Simulation summary

Formula, Space group, System, Theory, Cell volume per atom [Å3/atom], experiment
cadmium selenide, No. 194, -, PET-OMat-S (machine-learned potential), 24.1, CdSe (P63mc): volume 28.05 Å³/atom (diffraction)
Pb₄Sn₂Nb₂O₁₃, No. 44, -, GGA-PBEsol, 14.2, -
TiSiC2, R3m, +3.6% uniaxial strain along [0001], LDA, 11.5, -
nickel disilicide, No. 225, uniaxial strain ε = +2.4% along [001], LAK, 13.3, unstrained NiSi2 (Fm-3m): volume 13.17 Å³/atom (diffraction)
Sr2InSbN4, C2/m, -1.5% biaxial strain in the (001) plane, PET-OMat-S (machine-learned potential), 14.6, -
indium arsenide, -, biaxially strained by -2% in the (001) plane, revPBE+D3(BJ), 27.9, unstrained InAs (F-43m): volume 27.79 Å³/atom (diffraction)
BaSrTi2O6, Fm-3m, -1.2% biaxial strain in the (001) plane, MACE-MPA-0 (machine-learned potential), 12.5, -
delta-molybdenum mononitride, No. 186, -, PBE+D2, 9.9, volume 10.01 Å³/atom (diffraction)